Computed values

crystal, space group, case, experiment, theory, remark, result
GeS2Sb2Te2, -, two-dimensional (2D) nanosheet, -, rSCAN, doubtful, ionization potential 5.3 eV
N2TaW, "P3m1, trigonal", -, -, r2SCAN meta-GGA, -, enthalpy of formation -0.7 eV per atom
Cs2OsBr6, Fm-3m, -, -, DFT (PBEsol), -, lowest zone-center optical phonon frequency (negative if imaginary) 43.22 cm⁻¹
O4SiTi, "P2, monoclinic", -3% uniaxial deformation along [001], -, DFT (PBEsol), -, longest center-to-vertex distance in the O coordination polyhedron 1.813 Å; average transverse strain 0.162 %
ordered CuS0.8Se0.2, "R3m, rhombohedral", -, -, PET-MAD-S 1.6 (machine-learned potential), without LO-TO splitting, top zone-centre optical mode 333 cm⁻¹
Cd3Se2Te2Zn, "P3m1, trigonal", -1.5% uniaxial deformation along [0001], -, SevenNet-0 (machine-learned potential), without LO-TO splitting, top zone-centre optical mode 195 cm⁻¹
Cu4S4Ti, "I-42m, tetragonal", "(001) biaxial strain, ε∥ = -4.5%, ε⊥ = 0", -, PET-OMAD-S+D3(BJ) (machine-learned potential), -, strain energy per atom 50.98 meV atom⁻¹; average in-plane stress (tensile positive) -12.63 GPa
h-BN, -, under biaxial strain of +2% in the (0001) plane, -, rev-vdW-DF2, -, lowest zone-center optical phonon frequency (negative if imaginary) 41.15 cm⁻¹
K6Se4Zn, "P6_3mc, hexagonal", -, -, r2SCAN meta-GGA, -, cell volume per atom 32 Å^3/atom
AsIn5N4, "R3m, rhombohedral", -, -, PET-MAD-S 1.6 (machine-learned potential), -, enthalpy of formation 0.0 eV per atom
Co2P, "Pnma, orthorhombic", -0.75% uniaxial deformation along [001], unstrained Co2P (Pnma): volume = 10.92 Å³/atom (diffraction), DFT (PBEsol), -, cell volume per atom 10 Å^3/atom
Cl2Fe, "R-3m, rhombohedral", under biaxial strain of -0.75% in the (0001) plane, unstrained Cl2Fe (R-3m): volume = 21.91 Å³/atom (diffraction), vdW-DF2, -, cell volume per atom 23 Å^3/atom
Si4TaTi3, "Pmmm, orthorhombic", under biaxial strain of +1% in the (100) plane, -, DFT (PBE), -, cell volume per atom 15 Å^3/atom
AlCNbTi, "P-3m1, trigonal", -, -, DFT (PBEsol), -, cell length a 3.062 Å; unit-cell parameter c 13.77 Å; crystal density 5.340 g/cm3; nearest-neighbor distance averaged over all atoms 2.313 Å
CdSSeZn, "Pmm2, orthorhombic", at p = 1.5 GPa, -, DFT (PBEsol), -, cell length a 3.970 Å; unit-cell edge length b 4.024 Å; unit-cell parameter c 5.750 Å; crystal density 5.222 g/cm3; nearest-neighbor distance averaged over all atoms 2.401 Å; shortest Se–neighbor distance in the first coordination shell 2.425 Å
ordered Cd0.5Zn0.5Se, "P-4m2, tetragonal", -, -, DFT (PBEsol), without LO-TO splitting, top zone-centre optical mode 202 cm⁻¹
AsAuSr, "P6_3/mmc, hexagonal", under biaxial strain of -3% in the (10-10) plane, -, PET-OMat-S (machine-learned potential), -, cell volume per atom 24 Å^3/atom
K4NiAu6Ge2, R-3m, -, -, DFT (PBE), -, magnetic moment per atom 0.0 μB/atom
AuBr3Na, "C2/m, monoclinic", +2.25% [001]/[010] shear strain, -, PET-MAD-S 1.6 (machine-learned potential), -, strain energy per atom 0.288 meV atom⁻¹; shear stress 0.125 GPa
C2SiW, "P3m1, trigonal", under biaxial strain of +2.25% in the (0001) plane, -, r2SCAN meta-GGA, -, mean density of states in a window of roughly ±0.2 eV centred on EF 0.237 states/eV per atom; mean Fermi speed 4.849 10⁵ m/s; strain energy per atom 16.51 meV atom⁻¹; average in-plane stress (tensile positive) 10.28 GPa
C2HfTa, "R-3m, rhombohedral", -, -, DFT (PBEsol), -, mean density of states in a window of roughly ±0.2 eV centred on EF 0.239 states/eV per atom
1T-HfSe2, -, -, -, optB88-vdW, -, elastic stiffness c33 46.75 GPa; elastic stiffness c44 13.94 GPa; polycrystalline Poisson's ratio ν (Hill average) 0.223
S, "P3_121, trigonal", -, "S (Fddd): Young's modulus = 19.5 GPa; S (orthorhombic, Fddd): shear modulus = 5.3 GPa (single crystal, 298 K, isotropic average)", DFT (PBE), -, isotropic shear modulus μ (Hill approximation) 3.71 GPa; Hill-averaged Young's modulus 9.28 GPa; elastic stiffness c11 1.72 GPa; elastic stiffness c12 0.61 GPa; elastic stiffness c13 1.04 GPa
CuO, Fm-3m, -, CuO (C2/c): volume = 10.13 Å³/atom (diffraction), SevenNet-l3i5 (machine-learned potential), -, cell volume per atom 10 Å^3/atom